DFT results

crystal & space group & case & theory & remark & result & lab value \\
\hline
MgS & P4/m & ion: Cu, by: interstitial, directions: 1 & r²SCAN (on a learned potential's structures, which DFT didn't relax again where its forces were small, with any size correction from that potential's own relaxations) & here with no correction for the supercell's size & migration energy Em of Cu_i along the easiest route 2.01 eV & - \\
La₄Pd₂ThTe₈ & P2, monoclinic & - & r²SCAN+rVV10 & - & formation energy per atom -1.56 eV/atom & - \\
Ag3NbTe4 & P-43m & - & HSE & - & calculated smallest direct gap 2.02 eV & - \\
ordered Rb₀.₅Li₀.₅Sn & C2/c, monoclinic & - & r²SCAN+rVV10 & - & ρ 4.10 g/cm3; decomposition energy ΔEd (compound minus competing phases) 102 meV atom⁻¹; cohesive energy Ec 2.62 eV/atom & - \\
Lu₂Ti₃O₇S₂ & P2₁/m, monoclinic & - & HSE & - & mean atomic volume 15.7 A^3/atom & - \\
β-AgAlO₂ & - & - & DD-r²SCANH with spin-orbit coupling & - & calculated energy gap 3.48 eV & band gap = 2.8 eV (powder) \\
NbCl₅ & C2/m, monoclinic & - & G0W0@r²SCAN (with r²SCAN's spin-orbit coupling added) & - & smallest direct bandgap in single-shot GW (G₀W₀) with spin–orbit effects 4.22 eV; calculated difference between the direct and fundamental band gaps (G0W0+SOC) 0.03 eV & - \\
RbLi₂Bi₃Se₃S₃ & C2/m, monoclinic & - & r²SCAN+rVV10 & - & magnetic moment per atom 0.00 Bohr magnetons per atom & - \\